Computed values

C54 TiSi₂; DFT-PBE; formation energy per atom: -0.56 eV atom⁻¹; vs experiment: formation enthalpy = -42.9 kcal/mol (orthorhombic)
KTlPb2S3 (P21/m); hybrid DFT (HSE06); calculated minimum vertical gap between the valence and conduction bands: 1.73 eV
BiMnK (P4/nmm); DFT-PBE; net spin moment: 0.00 μ_B/atom
SnSb₂Te₄ (R3̄m); DFT-PBE; D_calc: 6.11 g/cm3; energy above the convex hull of competing phases: 0 meV per atom; cohesion energy: 2.78 eV atom⁻¹; vs experiment: density = 6.493 g/cm³ (trigonal, calculated from lattice parameters)
Ta₂O₅ (Pmmm); DFT (r2SCAN); net spin moment: 0.00 μ_B/atom
BiLiSe₂ (R3̄m); HSEsol; atomic volume: 23.3 Å³ per atom
RuRe₂B₂ (P6₃/mmc); DFT (r2SCAN); formation energy per atom: -0.28 eV atom⁻¹
rock-salt CsH (Fm-3m); the RPA on the volume (on PBEsol's orbitals); RPA equilibrium volume: 31.82 Å³ per atom; vs experiment: volume = 32.40 Å³/atom (diffraction)
InMnLiS₃ (R3m); r2SCAN, by a search for non-collinear orders; net magnetisation with non-collinear spins allowed: 0.00 μB per formula unit
SbF₃ (R3̄); hybrid DFT (HSE06); calculated electronic band gap: 6.09 eV; vs experiment: SbF3 (Ama2): optical gap = 4.3 eV (UV-vis-NIR absorption edge)
TiMnLiCl₆ (P312); r2SCAN+U+rVV10; formation energy per atom: -1.85 eV atom⁻¹
Ge₃VO₈ (Cmmm); DFT (r2SCAN); energy above the convex hull of competing phases: 6 meV per atom